{"compound": "hexagonal CuBr", "space_group": "P63/mmc", "method": "hybrid DFT (HSE06)", "computed bandgap energy [eV]": 2.07, "measured": "CuBr (F-43m): band gap = 3.07 eV (1.6 K)"}
{"compound": "orthorhombic NbTi6Hf", "space_group": "Amm2", "method": "DFT (r2SCAN)", "computed bandgap energy [eV]": 0.00}
{"compound": "monoclinic RbSH", "space_group": "P21/m", "method": "hybrid DFT (HSE06)", "computed bandgap energy [eV]": 4.32}
{"compound": "monoclinic SrCuTe2O6", "space_group": "C2/c", "method": "hybrid DFT (HSE06)", "computed bandgap energy [eV]": 3.79}
{"compound": "triclinic C28H26N4NiS4", "space_group": "P-1", "method": "hybrid DFT (HSE06)", "computed bandgap energy [eV]": 3.47}
{"compound": "monoclinic Cu2Pd2Zr2HfAs4", "space_group": "Pm", "method": "hybrid DFT (HSE06)", "computed bandgap energy [eV]": 0.00}
{"compound": "tetragonal MnCs3Cl5", "space_group": "I4/mcm", "method": "hybrid DFT (HSE06)", "computed bandgap energy [eV]": 5.80}
{"compound": "tetragonal ordered Mg0.5Zn0.5S", "space_group": "P-4m2", "method": "hybrid DFT (HSE06)", "computed bandgap energy [eV]": 3.81}
{"compound": "monoclinic CaAtCl", "space_group": "C2/m", "method": "hybrid DFT (HSE06)", "computed bandgap energy [eV]": 4.43}
{"compound": "C10H14B2CdCl4N2O4", "space_group": "P-1", "method": "r2SCAN+rVV10", "computed bandgap energy [eV]": 2.65}
{"compound": "triclinic C26H24CuF2N4O8", "space_group": "P-1", "method": "r2SCAN+rVV10", "computed bandgap energy [eV]": 1.84}
{"compound": "monoclinic Ag3F8", "space_group": "P21/c", "method": "hybrid DFT (HSE06)", "computed bandgap energy [eV]": 2.49}
{"compound": "Ta7Fe6B8", "space_group": "P6/m", "method": "DFT (r2SCAN)", "computed bandgap energy [eV]": 0.00}
{"compound": "tetragonal SnMgCu2Te4", "space_group": "P-42m", "method": "hybrid DFT (HSE06)", "computed bandgap energy [eV]": 0.00}
{"compound": "M-fergusonite TaDyO4", "method": "hybrid DFT (HSE06)", "remark": "4f levels left out", "computed bandgap energy [eV]": 5.74}
{"compound": "tetragonal Rh3MnLa2P4", "space_group": "P-4m2", "method": "DFT (r2SCAN)", "computed bandgap energy [eV]": 0.00}
{"compound": "Rb2KIrCl6", "space_group": "P-3m1", "method": "hybrid DFT (HSE06)", "computed bandgap energy [eV]": 3.61}
{"compound": "tetragonal TcAcPO", "space_group": "P4/nmm", "method": "DFT (r2SCAN)", "computed bandgap energy [eV]": 0.00}
{"compound": "monoclinic AlBeH5", "space_group": "P21", "method": "hybrid DFT (HSE06)", "computed bandgap energy [eV]": 4.78}
{"compound": "triclinic C23H24Cl2CoN5O2P", "space_group": "P1", "method": "hybrid DFT (HSE06)", "computed bandgap energy [eV]": 3.86}
{"compound": "monoclinic RuTb2Ge2", "space_group": "C2/m", "method": "hybrid DFT (HSE06)", "remark": "4f levels left out", "computed bandgap energy [eV]": 0.00}
{"compound": "Rb2HfBr4F2", "space_group": "C2/m", "method": "hybrid DFT (HSE06)", "computed bandgap energy [eV]": 4.43}
{"compound": "tetragonal Pt2Ti2Mg", "space_group": "P4/mbm", "method": "DFT (r2SCAN)", "computed bandgap energy [eV]": 0.00}
{"compound": "monoclinic BiLi3I6", "space_group": "C2", "method": "hybrid DFT (HSE06)", "computed bandgap energy [eV]": 3.29}
{"compound": "cuspidine-type Ga2Nd4O9", "method": "hybrid DFT (HSE06)", "remark": "4f levels left out", "computed bandgap energy [eV]": 5.18}
{"compound": "MgSb2O4", "space_group": "P42/mbc", "method": "hybrid DFT (HSE06)", "computed bandgap energy [eV]": 3.42}
{"compound": "monoclinic C12H12CdCl2N2", "space_group": "C2/c", "method": "hybrid DFT (HSE06)", "computed bandgap energy [eV]": 3.69}
{"compound": "Cs3Re3S4I4", "space_group": "Fm-3m", "method": "hybrid DFT (HSE06)", "computed bandgap energy [eV]": 3.28}
{"compound": "ferroelectric TaLiO3", "method": "GW (G0W0@r2SCAN)", "computed bandgap energy [eV]": 5.89, "measured": "band gap = 4.7 eV"}
{"compound": "orthorhombic Pu2CuAcN4", "space_group": "Cmcm", "method": "DFT (r2SCAN)", "computed bandgap energy [eV]": 0.00}
{"compound": "tetragonal Co2Na5S4Br", "space_group": "I4mm", "method": "hybrid DFT (HSE06)", "computed bandgap energy [eV]": 3.61}
{"compound": "monoclinic Zn3Mg9Ca", "space_group": "C2/m", "method": "DFT (r2SCAN)", "computed bandgap energy [eV]": 0.00}